{"formula": "Na5WSbSe8", "sg": "#81", "xc": "HSE06 hybrid DFT", "calculated electronic band gap [eV]": 2.04}
{"formula": "Sc15VRu8OsPt7", "sg": "#8", "xc": "r2SCAN meta-GGA", "average volume per atom [Å³ per atom]": 16.6}
{"formula": "tetragonal bismuth chloride oxide", "xc": "r²SCAN+D4", "average volume per atom [Å³ per atom]": 18.7, "experiment": "volume 18.59 Å³/atom (diffraction)"}
{"formula": "DyLuCu2O4", "sg": "R-3m", "xc": "HSE06 hybrid DFT", "remark": "4f levels left out", "calculated electronic band gap [eV]": 3.95}
{"formula": "W3SeS5", "sg": "#36", "xc": "r²SCAN+rVV10", "density [g/cc]": 7.86, "ΔE vs. competing phases [meV per atom]": 1, "crystal binding energy relative to isolated atoms [eV per atom]": 5.67}
{"formula": "(110)-oriented Ga4SnGeS2 surface", "sg": "#82", "xc": "r2SCAN meta-GGA", "surface energy γ [J/m²]": 0.57}
{"formula": "CdIn10GeTe13Se5", "sg": "#1", "xc": "r²SCAN+rVV10", "modulus of rigidity (G) [GPa]": 12, "tensile modulus [GPa]": 31}
{"formula": "Er2Pt9Ga3", "sg": "I4/mmm", "xc": "r2SCAN meta-GGA", "modulus of rigidity (G) [GPa]": 70, "tensile modulus [GPa]": 188}
{"formula": "La2Mo2O9 (LAMOX)", "sg": "#1", "xc": "HSE06 hybrid DFT", "average volume per atom [Å³ per atom]": 14.3}
{"formula": "Ho2MgRu2Si3", "sg": "#63", "xc": "r2SCAN meta-GGA", "remark": "4f levels left out", "calculated electronic band gap [eV]": 0.00}
{"formula": "Co16MoO6(TeO4)(TeO6)3(TeO3)3", "sg": "#1", "xc": "r²SCAN+U+rVV10", "average volume per atom [Å³ per atom]": 12.2}
{"formula": "Sc6Hf21C25", "sg": "#166", "xc": "DFT (PBEsol)", "average volume per atom [Å³ per atom]": 12.8}
{"formula": "Sr6Pb12(OH)4S15Br2", "sg": "#12", "xc": "vdW-DF3-opt2", "calculated band gap of the free-standing monolayer [eV]": 0.95}
{"formula": "LaNd2O4", "sg": "#166", "xc": "r2SCAN meta-GGA", "remark": "4f moments left out; the magnetic order is undecided", "maximum local magnetic moment [μB]": 0.11, "μ0M [T]": 0.04, "abs(P(EF)) [%]": 3}
{"formula": "KAlTa4Te4", "sg": "#21", "xc": "r²SCAN+rVV10", "net spin moment [Bohr magnetons per atom]": 0.00}
{"formula": "Lu2NiSb2", "sg": "#115", "xc": "r2SCAN meta-GGA", "net spin moment [Bohr magnetons per atom]": 0.00}
{"formula": "Ca4La6IrPd39Al10", "sg": "#47", "xc": "r2SCAN meta-GGA", "remark": "the magnetic order is undecided", "net spin moment [Bohr magnetons per atom]": 0.01}
{"formula": "ZnAl2SnP4", "sg": "I-42m", "xc": "r2SCAN meta-GGA", "formation energy per atom [eV per atom]": -0.51}
{"formula": "Ni6As5Te3", "sg": "P-3m1", "xc": "r2SCAN meta-GGA", "density [g/cc]": 7.28, "ΔE vs. competing phases [meV per atom]": 34, "crystal binding energy relative to isolated atoms [eV per atom]": 3.75, "density of states at the Fermi energy [per eV per atom]": 0.47}
{"formula": "RbCu2TaSe4", "sg": "I-4m2", "xc": "r²SCAN+rVV10", "average volume per atom [Å³ per atom]": 28.8, "experiment": "RbCu2TaSe4 (Ama2): volume 26.66 Å³/atom (diffraction)"}
{"formula": "(21-30)-oriented SbTe3 surface", "sg": "#164", "xc": "r²SCAN+rVV10", "electron work function [eV]": 4.84}
{"formula": "SiSe (silicon monoselenide)", "sg": "#12", "xc": "r²SCAN+rVV10", "average volume per atom [Å³ per atom]": 26.2}
{"formula": "Al3RuO6", "sg": "R3", "xc": "r2SCAN meta-GGA", "density [g/cc]": 5.06, "ΔE vs. competing phases [meV per atom]": 125, "crystal binding energy relative to isolated atoms [eV per atom]": 6.04}
{"formula": "CsNaSr6Nb16O32", "sg": "#6", "xc": "r²SCANh", "formation energy per atom [eV per atom]": -2.81}